* Ba2SbZnN (space group P4/mmm): SevenNet-l3i5 (machine-learned potential) V/N 30.8 Å³ per atom
* SnSiO4 (space group P2221): MACE-MPA-0 (machine-learned potential) V/N 18.7 Å³ per atom
* tetragonal LuTaO₄ (space group I-4m2): SCAN+rVV10 V/N 14.1 Å³ per atom; vs lab value: LuTaO4 (P2/c): volume = 11.92 Å³/atom (diffraction)
* rhombohedral LiScSn₂O₆ (space group R3): rigid-ion Morse (force field) V/N 11.5 Å³ per atom
* trigonal Be₃Mg₅S₆Se₂ (space group P3m1): M06-SX V/N 20.0 Å³ per atom
* TaNb5N6 (space group P-6): HSE06 V/N 11.2 Å³ per atom
* tetragonal LiLa₂CuO₂Se₂ (space group P-4m2): MACE-MPA-0 (machine-learned potential) V/N 18.6 Å³ per atom
* tetragonal CaPtCuSi₂ (space group I-4m2): r2SCAN V/N 16.7 Å³ per atom
* trigonal Li₂H₆PtO₆ (space group P-3), -0.75% biaxial strain parallel to (0001): MACE-MPA-0+D3(BJ) (machine-learned potential) V/N 7.4 Å³ per atom
* BaMg5P4 (space group P-3m1), +2.25% uniaxial strain along [1-100]: MACE-MPA-0 (machine-learned potential) V/N 22.5 Å³ per atom
* CuAu-ordered In₀.₅Ga₀.₅P (space group P-4m2), ε_[001] = +1%, uniaxial: GFN1-xTB (tight binding) V/N 24.1 Å³ per atom
* Ba2AgCu2 (space group R-3m): r2SCAN V/N 33.4 Å³ per atom
* LuCuSnS3 (space group P21/m): PET-OMAD-S (machine-learned potential) V/N 19.8 Å³ per atom
* tetragonal Fr₂KBiH₂F₄ (space group I4/mmm): r2SCAN V/N 22.5 Å³ per atom
* orthorhombic Cd₂ZnSe₂Te (space group Imm2): Stillinger-Weber (force field) V/N 27.9 Å³ per atom
* tetragonal CsMgSb (space group P4/nmm): mBEEF V/N 37.4 Å³ per atom
* InAl4PAs4 (space group R3m), -0.75% uniaxial strain along [0001]: OFR2 V/N 23.1 Å³ per atom
* hexagonal HfTaB₄ (space group P6/mmm): PBEsol V/N 9.4 Å³ per atom
* trigonal CsK₂ScP₂O₈ (space group P-3m1): HSE12 V/N 14.8 Å³ per atom; vs lab value: volume = 14.72 Å³/atom (293 K, diffraction)
* rhombohedral Hf₂BTe (space group R-3m): PET-OMat-S (machine-learned potential) V/N 18.9 Å³ per atom
* rhombohedral LaPdAs₂ (space group R-3m): r2SCAN (remark: doubtful: it relaxed to a cell whose proportions differ from the given one's by over 8%) V/N 21.6 Å³ per atom
* PbCdSn2Te4 (space group P2/m), -0.8% uniaxial strain along [001]: PBEsol V/N 30.6 Å³ per atom
* cubic LiBeSb (space group F-43m): r2SCAN V/N 18.3 Å³ per atom; vs lab value: LiBeSb (P63mc): volume = 16.78 Å³/atom (diffraction)
* Na2MgSnSe4 (space group I-4), at 0.5 GPa: r2SCAN V/N 28.6 Å³ per atom